Computed values

* α-stannous oxide in P4/nmm, No. 129: HSE06 hybrid DFT E_f -1.2 eV/atom [observed: formation enthalpy -286 kJ/mol (tetragonal)]
* chalcopyrite AIS in I-42d, No. 122: DFT (PBEsol) E_f -0.4 eV/atom
* scheelite-type CaMoO4 in I41/a: r2SCAN meta-GGA G_iso 40.8 GPa, isotropic Young's modulus 105 GPa, isotropic transverse contraction ratio 0.292, elastic stiffness coefficient c11 152 GPa, elastic stiffness coefficient c12 65.2 GPa, elastic stiffness coefficient c13 50.1 GPa [observed: shear modulus 39.9 GPa (powellite, single crystal, 298 K, isotropic average), Young's modulus 103 GPa, Poisson's ratio 0.286 (tetragonal, single crystal, 298 K, Hill average of single-crystal constants, adiabatic, ultrasonic pulse), C11 145 GPa (tetragonal, single crystal, 298 K), C12 64.8 GPa (single crystal, 293 K), C13 44.8 GPa (single crystal, 293 K)]
* Ca3WO6 in P21/c: r2SCAN0 lattice constant a 5.509 angstrom, length of lattice vector b 5.786 angstrom, cell length c 9.657 angstrom, lattice angle β 124.50 ° [observed: a = 5.546, b = 5.809 Å (powder X-ray diffraction, on the paper's own axes)]
* fluorite cadmium(II) fluoride in Fm-3m, No. 225: BEEF-vdW, with its ensemble's spread E_f -2.3 eV/atom [observed: formation enthalpy -700.4 kJ/mol (298 K, fluorine bomb calorimetry)]
* SbO2 in Pna21: rVV10 E_f -1.5 eV/atom [observed: formation enthalpy -214 kcal/mol for Sb2O4 (orthorhombic, 298 K)]
* layered LiVO2 in R-3m, No. 166: vdW-DF2 lattice constant a 2.940 angstrom, cell length c 14.956 angstrom [observed: a = 2.83, c = 14.87 Å (O3)]
* wurtzite cadmium(II) sulfide: r2SCAN+rVV10 bulk modulus B0 63 GPa [observed: bulk modulus 62 GPa]
* CdCl2-type nickel dichloride: DFT (PBEsol) lattice constant a 3.421 angstrom, cell length c 18.115 angstrom [observed: a = 3.478, c = 17.41 Å]
* cubic Laves phase NdIr2: vdW-DF2 atomic volume 21 Å³ per atom [observed: volume 18.33 Å³/atom (diffraction)]
* rubidium copper zirconium selenide RbCuZrSe3 in Cmcm, No. 63: r2SCAN+D4 E_f -1.3 eV/atom
* RbY(TeO3)2 in Pnma, No. 62: RPBE E_f -1.8 eV/atom
* D022 TaPd3 in I4/mmm, No. 139: r2SCAN+rVV10 energy of cohesion 5.91 eV/atom
* CsCl-type caesium bromide: B3LYP E_f -2.0 eV/atom [observed: formation enthalpy -97.64 kcal/mol (298 K)]
* Ce2O3 in P-3m1: LAK E_f -3.7 eV/atom [observed: formation enthalpy -1804 kJ/mol]
* gallium trifluoride in R-3c, No. 167, r2SCAN-optimized structure: QSGW with the vertex calculated min. direct gap 11.74 eV [observed: band gap 9.8 eV]
* MnB4 in P21/c: r2SCANh bulk modulus B0 286 GPa [observed: bulk modulus 254 GPa (monoclinic, Peierls-distorted, synchrotron powder X-ray diffraction in diamond anvil cell)]
* thallium mercury telluride Tl2Hg3Te4 in C2/c, No. 15: AM05 E_f -0.2 eV/atom
* rhodium triantimonide in Im-3, No. 204: MS2 calculated energy band gap 0.0 eV
* C15 cerium dialuminide: HSEsol E_f -0.6 eV/atom [observed: formation enthalpy -39 kcal/mol, or -0.564 eV/atom (298 K)]
* B2 YIr in Pm-3m, No. 221: DFT (PBEsol) net magnetic moment μ 0.0 Bohr magnetons per atom
* spinel FeCr2S4 in Fd-3m: PBE+U calculated energy band gap 0.9 eV
* calcium magnesium disilicate diopside: SCAN atomic volume 11 Å³ per atom [observed: volume 10.96 Å³/atom (297 K, diffraction)]
* Nb2AlC MAX phase in P6_3/mmc, No. 194: HSE06 hybrid DFT atomic volume 14 Å³ per atom
* K3Nb2AsSe11 in Cc, No. 9: r2SCAN0 calculated min. direct gap 2.94 eV
* Li2SiO3 in Cmc21: DFT (PBEsol) calculated energy band gap 5.2 eV
* trigonal trimagnesium dibismuthide: r2SCAN+D3 elastic stiffness coefficient c33 81.9 GPa, elastic stiffness coefficient c44 17.0 GPa, elastic stiffness coefficient c66 18.5 GPa
* LBO (LBO) in Pna2_1, No. 33: SCAN atomic volume 9 Å³ per atom [observed: volume 8.91 Å³/atom (273 K, diffraction)]
* platinum: AM05 bulk modulus B0 290 GPa [observed: bulk modulus 278.3 GPa (fcc)]
* Nd3Te4 in I-43d: r2SCAN+D4 (remark: 4f levels left out) calculated energy band gap 0.0 eV
* Ba3P3O10Cl in Pca2_1, No. 29: PBE0 E_f -2.9 eV/atom
* monoclinic Berthollet's salt: DFT (PBE) E_f -0.7 eV/atom [observed: formation enthalpy -93.5 kcal/mol (monoclinic, 298 K)]